First-principles data

r2SCAN+rVV10 gives B8O3S6 (space group #5) a total magnetic moment per atom of 0.00 μ_B/atom.

r2SCAN+rVV10 predicts that MgSn18S41 (space group P1) has a total magnetic moment per atom of 0.00 μ_B/atom.

r2SCAN+U predicts that NiMoO3 (space group #161) has a heat of formation of -1.64 eV atom⁻¹.

diffusion Monte Carlo on cohesion (with LDA's fixed nodes) predicts that K4(OCN)Br3 (space group #62) has an E_coh (DMC) of 3.91 eV atom⁻¹.

r2SCAN meta-GGA gives Cu3ZrO5 (space group #4) a max. atomic moment of 0.58 μB, a magnetic polarization J of 0.00 T and a ferromagnetic stabilization energy relative to the lowest competing magnetic order of -62 meV per magnetic atom.

r2SCAN+rVV10 gives Ag2GaAlTe4 (space group I-4) a calculated band gap Eg of 1.18 eV.

r2SCAN meta-GGA gives the (100) surface of BiCoO3 (space group Pnma) (no spin) a surface formation energy of 1.05 J m-2.

PBEsol+DMFT at 600 K with U = 7.6 eV and a fixed double counting gives V2Fe4Si5 (space group #72) (u: 7.6, double counting: fixed, kelvin: 600) a smaller of the magnetic-ion shares of the valence and conduction band edge states in DMFT, taken as 0 when no gap exists or a wide band sets it of 0.00 %.

SCAN gives Cs4SiTe4 (space group #218) a volume of 48.9 Å3/atom. Experimentally, it has a volume of 47.64 Å³/atom (293 K, diffraction).

r2SCAN meta-GGA gives CsCl-type ScCu a total magnetic moment per atom of 0.00 μ_B/atom.

r2SCAN meta-GGA gives Ti4Mn3Al (space group #123) (remark: the magnetic order is undecided) a max. atomic moment of 2.90 μB, a magnetic polarization J of 0.16 T, a modulus of the electron spin polarization P(EF) of 49 % and a ferromagnetic stabilization energy relative to the lowest competing magnetic order of 3 meV per magnetic atom.

r2SCAN meta-GGA gives MoCo3Ni3 (space group #99) a heat of formation of 0.01 eV atom⁻¹.

r2SCAN+rVV10 gives BaSn2S2 (space group #164) a heat of formation of -1.13 eV atom⁻¹.

r2SCAN meta-GGA predicts that MoFe3Au3ZnSn (space group #99) has a heat of formation of -0.03 eV atom⁻¹.

HSE06 hybrid DFT predicts that VBN2 (space group R3m) has a calculated direct band gap of 1.88 eV.

r2SCAN meta-GGA gives Y3ScO6 (space group Pm) a volume of 13.1 Å3/atom.

r2SCAN meta-GGA gives YNb3C3 (space group #164) a volume of 13.8 Å3/atom.

AFQMC on the volume (with the RPA's size correction) gives YScAl2O6 (space group #26) an AFQMC equilibrium volume of 9.78 Å3/atom, an auxiliary-field quantum Monte Carlo correction to the volume of 0.2 % and an AFQMC bulk modulus of 220 GPa.

r2SCAN meta-GGA predicts that B1 ZrN has a heat of formation of -1.94 eV atom⁻¹. Experiment gives ZrN (Fm-3m) a formation enthalpy of -87 kcal/mol (298 K).

r2SCAN meta-GGA predicts that V3AlN (space group #63) has a rigidity modulus of 94 GPa and an elastic modulus of 239 GPa.

r2SCAN+U gives KCoPO4·H2O (space group #7) a calculated band gap Eg of 3.58 eV.

r2SCAN meta-GGA predicts that Na3LiFe4O12 (space group #148) has a max. atomic moment of 2.31 μB, a magnetic polarization J of 0.00 T and a ferromagnetic stabilization energy relative to the lowest competing magnetic order of -92 meV per magnetic atom.

DFT-LDA gives B2 PdIn a total magnetic moment per atom of 0.00 μ_B/atom.

r2SCAN meta-GGA gives Sc2C (space group #164) a heat of formation of -0.55 eV atom⁻¹.

r2SCAN+U gives V2SiO4 (space group #62) a calculated direct band gap of 2.28 eV.

r2SCAN meta-GGA gives Ni2In-type MnNiGe an energy lowering from the most stable collinear to a spiral spin structure of 0.0 meV per magnetic atom, a spin-spiral rotation angle per unit length of 0 ° per nm, a deviation from collinearity of the nearest mutually rotated spins in the spin spiral of 0.00 degrees and a fractional lowering of the spin-twist energy by competing exchange of 35 %.

r2SCAN meta-GGA predicts that Ge2C (space group #65) has a volume of 19.0 Å3/atom.

AFQMC on cohesion (against r2SCAN) gives Zn3TeO6 (space group R3) a ΔE_coh (AFQMC − DFT) of -0.03 eV atom⁻¹.

r2SCAN meta-GGA gives fcc Ta a total magnetic moment per atom of 0.00 μ_B/atom.

diffusion Monte Carlo on cohesion (with LDA's fixed nodes) gives BaZr(BO3)2 (space group #148) an E_coh (DMC) of 6.86 eV atom⁻¹.

r2SCAN, harmonic gives RbPO3 (space group C2/c) a min ω_opt(Γ) (r2SCAN, < 0 if imaginary) of 61 cm^-1, a max. phonon frequency at q = 0 (r2SCAN, without NAC) of 1162 cm^-1, a lowest r2SCAN phonon frequency at zone-boundary points q = G/2 (negative if imaginary) of 29 cm^-1, a frequency of the most unstable phonon mode from r2SCAN (negative, or 0 if all modes are stable) of 0 cm^-1, a max. phonon freq. (r2SCAN) of 1210 cm^-1 and a mean vibrational frequency from the r²SCAN functional of 441 cm^-1.

r2SCAN meta-GGA gives YAlMoN4 (space group Cmcm) a total magnetic moment per atom of 0.00 μ_B/atom.